Simulation summary

compound & space group & case & functional & remark & result & measured \\
\hline
ordered Ca$_2$Sn$_{0.5}$Ge$_{0.5}$Se$_3$ & C2/m & - & PBEsol & doubtful & hole effective mass m$_h$* harmonically averaged over directions 0.345 m₀ & - \\
C$_2$H$_2$N$_6$O$_4$ & P2$_1$/c & at 3 GPa & LDA & - & V/N 9.1 Å³ per atom & C2H2N6O4 (P21/c) at ambient pressure: volume = 11.47 Å³/atom (293 K, diffraction) \\
MnF$_3$ (manganese(III) fluoride) & Pm$\bar{3}$m & moments aligned ferromagnetically & vdW-DF-cx & - & DOS near E$_F$ (about ±0.4 eV) 0.140 states/eV per atom; spin polarisation near the Fermi level 99.87 %; largest on-site spin moment 3.658 Bohr magnetons & MnF3 (monoclinic, C2/c): ordered moment = 4 μB (for Mn, 4.2 K) \\
PtCu3 & Pm-3m & +3% uniaxial strain along [110] & PBEsol & - & DOS near E$_F$ (about ±0.2 eV) 0.454 states/eV per atom; strain energy 4.940 meV atom⁻¹; σ$_{uniaxial}$ (tensile > 0) 4.144 GPa & - \\
AgMg$_3$Y$_4$ & P4/mmm & -1.5% (110) biaxial strain & PBEsol & - & V/N 24.9 Å³ per atom & - \\
Zr2Te & Cmcm & - & rMS-RPBEl & - & DOS near E$_F$ (about ±0.2 eV) 0.660 states/eV per atom & - \\
SrIn$_2$S$_4$ (strontium indium sulfide) & I422 & - & LDA & - & bulk modulus K 41 GPa & - \\
SiO$_2$ (silica) & P2$_1$2$_1$2$_1$ & +1% (001) biaxial strain & Tersoff (force field) & - & strain energy 0.667 meV atom⁻¹; mean in-plane normal stress in the tension-positive convention 0.700 GPa & - \\
Li$_6$SrZn$_4$ & P$\bar{6}$m2 & lattice parameters set to SrMg$_6$Zn$_4$ values & r2SCAN & - & bulk modulus K 19 GPa & - \\
BaO$_8$P$_2$S & C2/m & - & MACE-MPA-0 (machine-learned potential) & - & formation enthalpy -2.00 eV/atom & - \\
Ni$_4$Pt & I4/mmm & moments aligned ferromagnetically & HSE06 & doubtful: the cell isn't fully relaxed & V/N 12.2 Å³ per atom & - \\
AsCd$_6$Cs$_3$P$_5$Rb$_3$ & P31m & -1.5% [1$\bar{1}$00] uniaxial strain & r2SCAN & - & V/N 31.6 Å³ per atom & - \\
CoFeNiPt & Pmmm & +0.5% (001) biaxial strain & PBEsol & doubtful & avg. Fermi velocity v$_F$ 3.575 10⁵ m/s & - \\
BaF$_5$Pd & Immm & - & r2SCAN & - & V/N 18.8 Å³ per atom & - \\
CaGeMg & P$\bar{6}$2m & +0.8% [0001] uniaxial strain & r²SCAN+D3(BJ) & - & strain energy 0.420 meV atom⁻¹; σ$_{uniaxial}$ (tensile > 0) 0.810 GPa & - \\
AlRhU & P$\bar{6}$2m & [0001] axis strained by +2.25%, remaining dimensions unchanged & optB88-vdW & - & total magnetic moment per atom 0.65 Bohr magnetons per atom & unstrained AlRhU (P-62m): saturation moment per atom = 0.35 μB (single crystal, 2 K, SQUID magnetometry) \\
Cu$_2$Se$_2$TeTi & Imm2 & - & HSE06 & doubtful: it includes the strain energy of another functional's geometry & formation enthalpy -0.58 eV/atom & - \\
Ru$_3$V & P6$_3$/mmc & +3.6% [0001]/[11$\bar{2}$0] shear strain & HSE06 & - & computed bandgap energy 0.00 eV & - \\
KS$_2$Sc & C2 & - & mBEEF & - & computed bandgap energy 3.19 eV & - \\
AlCoLa$_3$S$_7$ & P6$_3$ & non-spin-polarized & r2SCAN & - & ΔE vs. the FM-initialized calculation 633.4 meV per Co atom & - \\
Cl$_4$MnSr & P2/m & 120-degree spiral spin configuration & LDA & - & largest on-site spin moment 4.547 Bohr magnetons; relative total energy (ferromagnetic start = 0) -1.529 meV per Mn atom & - \\
Al$_3$Hf$_4$Ti & Fmmm & +3% (001) biaxial strain & TM & - & computed bandgap energy 0.00 eV & - \\
CaHMgP & P6$_3$mc & - & PBEsol & - & formation enthalpy -0.80 eV/atom & - \\
stannite-type CdCu$_2$SnTe$_4$ & - & +3% [100] uniaxial strain & HSE06 & - & computed smallest direct gap 0.590 eV & - \\